Computed values

- Ni2PdPtSi4 [#6]: GGA-PBE volume 13.8 A^3/atom
- MoW [#166], at 6 GPa: GGA-PBEsol volume 15.6 A^3/atom
- α-Ti [#194]: PBE+SOC volume 17.3 A^3/atom; vs lab value: volume 17.64 Å³/atom (diffraction)
- AlBiO3 [#148], +1.2% biaxial strain in the (0001) plane: PBE+D3(BJ) volume 14.0 A^3/atom
- Na3BiO4 [Cmmm], -2.4% biaxial strain in the (001) plane: GGA-PBEsol volume 12.6 A^3/atom; vs lab value: unstrained Na3BiO4 (P2/c): volume 13.08 Å³/atom (diffraction)
- Al2GaIn5P6Sb2 [#6]: r2SCAN meta-GGA volume 25.7 A^3/atom
- B2 CoGa [Pm-3m], -1.2% uniaxial strain along [110]: PET-OMAD-S (machine-learned potential) volume 11.4 A^3/atom; vs lab value: unstrained CoGa (Pm-3m): volume 11.92 Å³/atom (diffraction)
- GaP [#187]: PW91 volume 18.1 A^3/atom; vs lab value: GaP (F-43m): volume 20.24 Å³/atom (diffraction)